When In3Ga2AlN6 in Cm, #8 (-1% uniaxial strain along [001]) is calculated with PBE, the d_max from N to its first coordination shell is 2.232 Å.
When Heusler YCu2In is calculated with PBE, the density of states within about 0.2 eV of the Fermi energy is 0.356 states/eV per atom, the average vF is 6.749 10⁵ m/s, the direction-averaged Drude plasma frequency is 4.856 eV and the orientationally averaged ρλ figure of merit is 14.49 10⁻¹⁶ Ω m².
We ran PBE on cubic SrTiO3 in Pm-3m (-1.2% uniaxial strain along [110]) and found that its cell volume per atom is 12.1 Å^3/atom. Experimentally, unstrained SrTiO3 (Pm-3m) has a volume of 11.85 Å³/atom (diffraction).
When CuGaAl in R-3m, #166 is calculated with PBEsol, the density is 5.623 g/cm3, the average nearest-neighbor distance is 2.480 Å, the cell length a is 4.063 Å, the length of lattice vector c is 19.86 Å and the mean distance d_avg of the 8 nearest atoms from the Cu site is 2.486 Å.
When In2GaP3 in Imm2 (+2.25% shear strain between [010] and [100]) is calculated with PBEsol, the E(ε) − E(0) is 0.921 meV atom⁻¹ and the τ is 0.555 GPa.
We ran PET-MAD-S 1.6 (machine-learned potential) on WVGeSi3 in Cm and found that its enthalpy of formation is -0.24 eV/atom.
We ran PET-OMAD-S (machine-learned potential) on AlGa2PAs2 in Imm2, #44 and found that its lowest ω_opt(Γ) (< 0 if imaginary) is 71.90 cm^-1.
When TaVO5 in P2_1/m, #11 (-0.5% uniaxial strain along [100]) is calculated with PET-OMat-S (machine-learned potential), the cell volume per atom is 13.3 Å^3/atom. Experiment gives unstrained TaVO5 (Pnma) a volume of 16.19 Å³/atom (diffraction).